formula; symmetry; case; functional; cell volume per atom [Å3/atom]; expt.
Li2LaCd; Fm-3m; -; MACE-MPA-0 (machine-learned potential); 23.5; -
cubic barium difluoride; Fm-3m; -; revTPSS; 20.2; volume 19.86 Å³/atom (diffraction)
t-zirconium(IV) oxide; -; +0.5% uniaxial strain along [001]; PBE; 11.5; unstrained ZrO2 (P42/nmc): volume 11.16 Å³/atom (diffraction)
Sn5S2Se3; R-3m; -; r2SCAN; 26.0; -
rock salt scandium(III) nitride; Fm-3m; -; rev-vdW-DF2; 11.3; volume 11.46 Å³/atom (diffraction)
wolfram (W); -; -; EAM (force field); 15.8; volume 15.85 Å³/atom (diffraction)
Mn3Fe3GaBi; P-6m2; -; PET-OMat-S (machine-learned potential); 13.7; -
Ga4PAs2Sb; Pm; -1% biaxial strain in the (100) plane; GFN1-xTB (tight binding); 24.5; -
GaB4N3P2; R3m; -; PBEsol; 9.3; -
NbMoS4; R3m; -; GFN1-xTB (tight binding); 16.8; -
HfZr2WF12; R-3m; +1.5% uniaxial strain along [1-100]; LDA; 16.4; -
rhombohedral BiAlO3; R3c; -; PBE+D3(BJ); 11.2; -
Sb2ScAlO6; Pmm2; -; LDA; 12.2; -
Ba2TiSnO6; Fm-3m; at 6 GPa; PBEsol; 12.8; -
In2Al2N3As; Cm; -2.4% uniaxial strain along [010]; PBEsol; 15.2; -
disilver sulfide (Ag2S); P43212; -; r²SCAN+D4; 19.8; Ag2S (P21/c): volume 18.90 Å³/atom (diffraction)